Simulation summary

## CdIn4I6 (space group P4/mnc), start: r²SCAN
G₀W₀@r²SCAN results
least direct gap by G0W0 from r2SCAN: 2.45 eV
excess of the least direct gap over the band gap by G0W0 from r2SCAN: 0.05 eV

## monoclinic MnFe<sub>2</sub>O<sub>4</sub> (space group Cm)
r²SCAN+U results
formation energy: -1.78 eV per atom
experiment: MnFe2O4 (cubic, Fd-3m): formation enthalpy -1228.8 kJ/mol (298 K)

## monoclinic Rb<sub>2</sub>V<sub>2</sub>O<sub>3</sub>S<sub>2</sub> (space group C2/m)
r²SCAN+rVV10 results
remark: the magnetic order is undecided
net magnetic moment: 0.22 μB per atom

## orthorhombic NiNbSe<sub>2</sub> (space group Pmna)
r²SCAN+rVV10 results
volume: 19.4 Å³ per atom

## CrNbO4 (space group I41md), transition: Néel
PBE force theorem results
Curie-Weiss temperature by the force theorem: -41 K

## HfTaCo (space group Fddd)
DFT-PBE results
net magnetic moment: 0.00 μB per atom

## costibite CoSbS
DFT-HSE06 results
calculated least direct gap: 1.11 eV
experiment: CoSbS (Pbca): band gap 0.69 eV (polycrystal, Arrhenius slope of the intrinsic resistivity above 700 K)

## trigonal Cs<sub>2</sub>GeF<sub>6</sub> (space group P-3m1)
DFT-HSE06 results
volume: 19.1 Å³ per atom
experiment: Cs2GeF6 (Fm-3m): volume 20.18 Å³/atom (diffraction)

## Ba2PdO2Cl2 (space group I4/mmm)
DFT-r2SCAN results
density: 5.53 g/cm³
cohesive energy: 4.62 eV/atom
states at Fermi level: 0.376 per eV per atom

## B2 ScPt, no spin
DFT-r2SCAN results
calculated band gap: 0.00 eV
experiment: ScPt (CsCl type, Pm-3m): band gap 0 eV (a metal, no gap)

## orthorhombic RbPS<sub>3</sub> (space group C222<sub>1</sub>)
HSEsol results
calculated least direct gap: 3.97 eV
density: 2.59 g/cm³
energy above competing phases: 11 meV/atom

## 2H-NbSe<sub>2</sub> (space group P6<sub>3</sub>/mmc)
r²SCAN+rVV10 results
formation energy: -1.01 eV per atom